DFT results

HSE06 hybrid DFT predicts that the magnesium zinc fluoride MgZn3F8 (#71) has a calculated band gap of 6.43 eV.
MACE-MPA-0 (machine-learned potential) gives intermetallic CaZn2 (#191) (biaxial ε_∥ = -1%, (0001) plane) an energy relative to the unstrained cell of 1.191 meV/atom and a mean in-plane stress, positive in tension of -0.866 GPa.
optB88-vdW gives h-BN (#194) ([1-100] axis strained by +3%, remaining dimensions unchanged) an energy relative to the unstrained cell of 20.78 meV/atom and a uniaxial stress, positive in tension of 24.55 GPa.
DFT (PBE) gives the lithium copper chloride LiCuCl2 (#156) a formation energy of -1.14 eV per atom.
RPBE predicts that intermetallic Nb2Ru3Co3 (#115) ([100] axis strained uniaxially by +0.5%) has a density of states within about 0.2 eV of the Fermi level of 1.080 states/eV per atom.
DFT (PBE) gives the magnesium copper oxide Mg2Cu3O5 (#160) a density of 4.471 g/cm³, a mean distance to the nearest neighbour of 1.965 Å, a lattice constant a of 3.236 Å, a lattice constant c of 39.23 Å and a mean distance from the Cu site to its 4 nearest neighbours of 1.972 Å.
MACE-MPA-0 (machine-learned potential) gives intermetallic Ag3In4 (#139) ([001] axis strained uniaxially by -1.5%) a volume of 22.8 Å³ per atom.
DFT (PBE) predicts that the hafnium zirconium oxide HfZrO4 (#65) (biaxial ε_∥ = +1.5%, (001) plane) has a lattice constant a of 6.999 Å, a lattice constant b of 7.015 Å, a lattice constant c of 3.216 Å, a density of 7.018 g/cm³, a mean distance to the nearest neighbour of 2.108 Å and a shortest distance from Hf to its first shell of neighbours of 2.102 Å.
DFT (PBE) predicts that the barium zirconium iron phosphide BaZrFe4P4 (#12) (biaxial ε_∥ = +1.6%, (100) plane) has a lattice constant a of 10.48 Å, a lattice constant b of 3.908 Å, a lattice constant c of 7.909 Å, a density of 6.356 g/cm³, a mean distance to the nearest neighbour of 2.366 Å and a shortest distance from Zr to its first shell of neighbours of 3.021 Å.
r2SCAN meta-GGA gives CdSc4Te7 (P-3m1) a mean electron effective mass of 2.25 electron masses.
DFT (PBEsol) gives TaNbW2O8 (Cmm2) a calculated band gap of 0.00 eV.
DFT (PBEsol) predicts that the gallium aluminum nitride GaAlN2 (#156) (biaxial ε_∥ = +1.5%, (0001) plane) has a lattice constant a of 3.193 Å, a lattice constant c of 5.056 Å, a density of 4.638 g/cm³, a mean distance to the nearest neighbour of 1.920 Å, a shortest distance from Ga to its first shell of neighbours of 1.950 Å and a longest distance from Ga to its first shell of neighbours of 1.965 Å.
PET-OMat-S (machine-learned potential) predicts that VHfTa2Si2 (Amm2) (at 6 GPa) has a volume of 15.8 Å³ per atom.
DFT-LDA gives MgO (Fm-3m) (+2.4% biaxial strain in the (001) plane, other dimensions held) a calculated band gap of 4.36 eV. When unstrained MgO (Fm-3m) is measured, the band gap is 7.8 eV.
GFN1-xTB (tight binding) predicts that Al5P2As3 (I-4m2) (-1% uniaxial strain along [100]) has an energy relative to the unstrained cell of 0.614 meV/atom and a uniaxial stress, positive in tension of -0.923 GPa.
PBE+D3(BJ) predicts that Mo2S3Se (#156) (biaxial ε_∥ = +3%, (0001) plane) has a lattice constant a of 3.274 Å, a lattice constant c of 12.11 Å, a density of 5.423 g/cm³, a mean distance to the nearest neighbour of 2.443 Å, a shortest distance from Se to its first shell of neighbours of 2.536 Å and a longest distance from Se to its first shell of neighbours of 2.536 Å.
DFT (PBE) predicts that the yttrium gallium aluminum nitride YGaAlN3 (#4) ([010] axis strained uniaxially by +0.8%) has a volume of 13.1 Å³ per atom.
r2SCAN meta-GGA gives marcasite-type RuP2 (at 12 GPa) a volume of 13.8 Å³ per atom. In experiments on RuP2 (Pnnm) at ambient pressure, the volume is 14.42 Å³/atom (diffraction).
GW (G0W0@PBE) predicts that BiSbSe2Te (P2/m) has a calculated smallest direct gap of 0.524 eV. Experiment gives BiSbSe2Te (alloy, R-3m) a band gap of 0.16 eV (300 K, onset of infrared transmittance).
PET-OMat-S+D3(BJ) (machine-learned potential) predicts that the magnesium zinc oxide MgZnO2 (#26) ([100] axis strained uniaxially by +2%) has a volume of 12.1 Å³ per atom.
DFT (PBE) predicts that intermetallic MgIr6Ga6 (#191) (at 4 GPa) has a density of states within about 0.4 eV of the Fermi level of 0.611 states/eV per atom.
DFT (PBE) gives GeHfO4 (P-3m1) (P3m1 order with 38% unlike pairs) (remark: doubtful: it includes the strain energy of another functional's geometry) an energy relative to the P-6m2 order of 65.81 meV/atom.
DFT (PBE) gives Zn4S5F3 (#44) a volume of 19.4 Å³ per atom.
SevenNet-0 (machine-learned potential) predicts that In2Al3BN6 (#8) has a volume of 11.3 Å³ per atom.